Calculated properties

r²SCAN predicts that GdSBr (space group P2_1/c, no. 14) has a largest atomic moment of 6.97 μB, a magnetisation of 0.00 T and a lead of parallel spins over the best other order of -1 meV per magnetic atom. r²SCAN+rVV10 gives CdI2-type CoI2 a gain of a spin spiral over the lowest collinear order of 0.4 meV per magnetic atom, a period of the spin spiral of 5 Å, an angle from collinear of the spiral's nearest spins that turn of 60 ° and a twist of the spin spiral of 658 ° per nm. GGA-PBE predicts that Ni3AlSi (space group Pnma, no. 62) has a density of 6.22 g/cm³, an energy above competing phases of 77 meV/atom, a cohesive energy of 4.97 eV/atom and a states at Fermi level of 0.51 per eV per atom. r²SCAN gives MnGeTe3 (space group Cc, no. 9) a volume of 33 Å³/atom. Measurements on ScN (Fm-3m) find a density of 4.34 g/cm³ (NaCl type, 298 K) and a cohesive energy of 6.7 eV per atom (rock-salt). r²SCAN gives B1 ScN a density of 4.30 g/cm³, an energy above competing phases of -280 meV/atom and a cohesive energy of 6.59 eV/atom. r²SCAN+rVV10 predicts that C2Cl6 (space group C2/m, no. 12) has a density of 2.26 g/cm³, an energy above competing phases of -6 meV/atom and a cohesive energy of 3.21 eV/atom. r²SCAN predicts that CaOs2O6 (space group P-31m) has a computed least direct gap of 1.28 eV. GGA-PBE predicts that V5B4S4 (space group C2/m, no. 12) has a computed band gap of 0.0 eV. r²SCAN gives WIrB (space group Pnma) a computed band gap of 0.0 eV. r²SCAN+D3 gives (NS2Cl2)2(S2O3) (space group P1, no. 1) a density of 2.19 g/cm³. As measured, PdSeO3 (P21/m) has a volume of 15.14 Å³/atom (193 K, diffraction). r²SCAN+rVV10 predicts that PdSeO3 (space group P2_1/m, no. 11) has a volume of 15 Å³/atom. DD-RSH-CAM with spin-orbit coupling predicts that Cs2KAs (space group P6_3/mmc, no. 194) has a computed excess of the least direct gap over the band gap by DD-RSH-CAM of 0.13 eV.